HgZn2S3 [No. 160] by PET-OMat-S+D3(BJ) (machine-learned potential) -> formation energy from the elements -0.61 eV per atom
CsZnTlF4 [I4mm] by PET-MAD-S 1.6 (machine-learned potential) -> formation energy from the elements -2.56 eV per atom
Fe7NiN2 [No. 139] by r²SCAN -> formation energy from the elements -0.07 eV per atom
PdPtSi2 [No. 26] by AM05 -> formation energy from the elements -0.70 eV per atom
Ti3Pt3SnSi2 [No. 44] by AM05 (remark: doubtful: it includes the strain energy of another functional's geometry) -> formation energy from the elements -0.91 eV per atom
GaSnSe3 [No. 162] by rVV10 -> formation energy from the elements -0.27 eV per atom
Cs2Li3H5 [No. 12] by r²SCAN -> formation energy from the elements -0.33 eV per atom
Mo2RhAl [No. 47] by RPA@r2SCAN (remark: doubtful: it includes the strain energy of another functional's geometry) -> formation energy from the elements -0.22 eV per atom
CoSc2 [I4/mcm] by HSE -> formation energy from the elements -0.06 eV per atom; vs lab value: formation enthalpy = -80.2 kJ/mol (give or take 0.02, by direct synthesis calorimetry)
Ba2IrCu [No. 160] by r²SCAN -> formation energy from the elements -0.19 eV per atom
Cd6Se4TeS [Cm] by MS2 (remark: doubtful: it includes the strain energy of another functional's geometry) -> formation energy from the elements -0.54 eV per atom
ZrInSn2 [No. 123] by PET-OMAD-S (machine-learned potential) -> formation energy from the elements -0.23 eV per atom
CaRhZn [Imma] by HSE -> formation energy from the elements -0.53 eV per atom
SrSnTe2 [No. 8] by PET-MAD-S 1.6 (machine-learned potential) -> formation energy from the elements -1.17 eV per atom
SrAu2PdGe [No. 44] by BEEF-vdW -> formation energy from the elements -0.53 eV per atom
RbHBrI [Pm] by RPA@r2SCAN -> formation energy from the elements -1.06 eV per atom